Computed values

hybrid DFT (HSE06) gives Sr4MgZnSb4 (Cm) a theoretical bandgap of 1.09 eV.

CAM-B3LYP gives Ruddlesden-Popper Sr2TiO4 (I4/mmm) a theoretical bandgap of 6.66 eV. Experiment gives it a band gap of 3.5 eV (powder, UV-Vis against BaSO4).

HISS+SOC gives a (010) slab of RhSnTe (P21/c) (d_slab = 9.9 Å) (remark: doubtful: so small a gap may close between the k-points) a theoretical bandgap of 0.09 eV.

HISS predicts that a (110) slab of Al2NP (Pmc21) (d_slab = 12.0 Å) has a theoretical bandgap of 2.77 eV.

hybrid DFT (HSE06) predicts that a (100) slab of MgGaAs (C2) (d_slab = 11.1 Å) has a theoretical bandgap of 0.46 eV.

hybrid DFT (HSE06) predicts that a (10-10) slab of Sc2Pd4ZnIn (R-3m) (d_slab = 6.5 Å) has a theoretical bandgap of 0.00 eV.

DFT (PBEsol) gives RbYIn2I6 (R3) a theoretical bandgap of 2.08 eV.

PBEsol+D3 predicts that KBaSb (P63/mmc) has a theoretical bandgap of 0.27 eV.

hybrid DFT (HSE06) gives NaAgN2O4 (Fdd2) (remark: doubtful: it relaxed to a cell whose proportions differ from the given one's by over 8%) a theoretical bandgap of 4.15 eV.

optB86b-vdW predicts that WFe2Al (P4/mmm) has a theoretical bandgap of 0.00 eV.

HSEsol predicts that the (11-20) surface of CaLaNi4Ge2 (P-6m2) (10.2 Å film) has a theoretical bandgap of 0.00 eV.

hybrid DFT (HSE06) predicts that a thin film exposing the (010) face of VHf3NbC5 (approximately 9 Å thick, indexed in the ordered unit cell, with W on the outermost Nb sites) has a theoretical bandgap of 0.00 eV.

hybrid DFT (HSE06) gives Gd2Pd4SiGe3 (Amm2) a theoretical bandgap of 0.00 eV.

HSEsol predicts that a thin film exposing the (110) face of AuCu2Zn (film thickness ca. 9 Å, Miller indices {101} referred to the underlying tetragonal lattice) has a theoretical bandgap of 0.00 eV.

DFT (r2SCAN) predicts that a (001) film of Ge3Te4 (about 12 Å thick, with S for the outermost Te) has a theoretical bandgap of 0.00 eV.

hybrid DFT (HSE06) gives TmZnSn2 (P4/nmm) a theoretical bandgap of 0.00 eV.

hybrid DFT (HSE06) predicts that a (10-10) slab of ZrPdAg (P63/mmc) (d_slab = 12.3 Å) has a theoretical bandgap of 0.00 eV.

AM05+SOC gives La4PoTe3 (Pm-3m) a theoretical bandgap of 0.00 eV.

GW (G0W0@r2SCAN) predicts that a (010) slab of CdZn2Se3 (Cc) (d_slab = 6.1 Å) has a theoretical bandgap of 3.57 eV.

HISS+SOC gives a (100) slab of Zr2PtSi2 (P4/mbm) (d_slab = 6.3 Å) a theoretical bandgap of 0.26 eV.

HISS gives the (110) surface of V3PN (Cmcm) (5.9 Å film) a theoretical bandgap of 0.00 eV. Experiment gives bulk V3PN (filled Re3B type, Cmcm) a band gap of 0 eV (a metal, no gap).

DFT (PBEsol) predicts that CaZnPH (R-3m) has a theoretical bandgap of 0.52 eV.

DFT (PBEsol) gives Sc6CuTe2 (P-62m) a theoretical bandgap of 0.00 eV.

hybrid DFT (HSE06) predicts that Nb2VWC3 (R3m) has a theoretical bandgap of 0.00 eV.

HISS gives a thin film exposing the (11-20) face of YCuP (approximately 8 Å thick, indexed in the ordered unit cell, with Co on the outermost Cu sites) a theoretical bandgap of 0.00 eV.

hybrid DFT (HSE06) predicts that TlHgCl3 (Pnma) has a theoretical bandgap of 3.64 eV. Measurements on TlHgCl3 (Pnma) find a band gap of 2.74 eV (single crystal, 292 K, optical absorption edge).

r2SCAN+SOC predicts that a (100) slab of Nb5Bi (Cmmm) (d_slab = 9.2 Å) has a theoretical bandgap of 0.00 eV.

hybrid DFT (HSE06) gives a thin film exposing the (100) face of ZrPd2Al5 (thickness t ≈ 10 Å (ordered-cell indices)) a theoretical bandgap of 0.00 eV.

HISS predicts that the (110) surface of Ta5Mn4Fe (P4/mmm) (6.4 Å film) has a theoretical bandgap of 0.00 eV.

hybrid DFT (HSE06) predicts that a (11-20) slab of Mg3Au2Ag2 (R-3m) (d_slab = 9.2 Å) has a theoretical bandgap of 0.00 eV.

hybrid DFT (HSE06) gives HfGeO4 (P21212) a theoretical bandgap of 5.05 eV.

hybrid DFT (HSE06) gives ScPdCu3Ni (R3m) a theoretical bandgap of 0.00 eV.